First-principles data

[DFT-PBEsol] CaF₂ (calcium fluoride) in Pnnm: V/N = 16 Å^3/atom; vs experiment: CaF2 (Fm-3m): volume = 13.50 Å³/atom (100 K, diffraction)
[SevenNet-l3i5 (machine-learned potential)] GdFe2Si2 in I4/mmm: V/N = 15 Å^3/atom